dhcp cobalt (P6_3/mmc) / r²SCAN / atomic volume 10.7 Å³/atom; vs experiment: Co (Fm-3m): volume 11.17 Å³/atom (diffraction)
Cd4SSe3 (P3m1) / PET-MAD-S 1.6 (machine-learned potential) / atomic volume 27.9 Å³/atom
Mo2SSe3 (Pmn21), -1.6% biaxial strain in the (001) plane / optB88-vdW (remark: doubtful) / average electron effective mass 0.54 m0
AuC12, sheet / optB88-vdW / DOS within ~0.2 eV of EF 0.103 states/eV per atom
CdPTe3 (C2/m), +3.6% biaxial strain in (001), no Poisson relaxation / LDA / theoretical energy gap 0.21 eV
lanthanum yttrium gallium oxide (LaYGa2O6) (P4/mmm) / MACE-MPA-0 (machine-learned potential) / minimum optical phonon frequency ω_min at the Γ point (imaginary modes negative) -235.7 cm-1
monoclinic lithium zirconate, (001)-plane biaxial strain: +3% / PBE / d_max from Li to its first coordination shell 2.540 Å / lattice strain Δd/d0 of the (001) planes -1.261 %
BaCaHfZrO6 (F-43m), on the lattice of SrCaHfZrO6 / HSE06@PBE / theoretical energy gap 5.33 eV
FeGa4 intermetallic (Im-3m) / PBE (remark: doubtful) / DOS within ~0.4 eV of EF 0.734 states/eV per atom
wurtzite aluminum antimonide (P6_3mc), uniaxial strain ε = -0.75% along [0001] / RPBE+D3 / theoretical energy gap 1.00 eV; vs experiment: unstrained AlSb (F-43m): band gap 1.65 eV (indirect)
D022 NbGa3 / PBEsol / DOS within ~0.2 eV of EF 0.156 states/eV per atom / Fermi velocity averaged over the Fermi surface 3.551 10⁵ m/s
BaPtSb (P-6m2) / PBEsol (remark: doubtful) / c-axis length 4.842 Å; vs experiment: a = 4.535, c = 4.884 Å (ordered AlB2 type)
magnesium cobalt oxide (MgCoO2) (P3m1) / vdW-DF-cx (remark: not the ground state) / net spin moment 0.75 Bohr magnetons per atom
Ir4In5Ga3 (P-43m) / MACE-MPA-0 (machine-learned potential) / minimum optical phonon frequency ω_min at the Γ point (imaginary modes negative) 42.55 cm-1
CsBrF (I4/mmm), +1.5% biaxial strain in the (001) plane / PBE / strain energy 1.547 meV atom⁻¹ / average in-plane normal stress (+ tensile, − compressive) 0.524 GPa
cubic yttria (Ia-3) / PET-OMat-S+D3(BJ) (machine-learned potential) / atomic volume 14.8 Å³/atom; vs experiment: volume 14.89 Å³/atom (diffraction)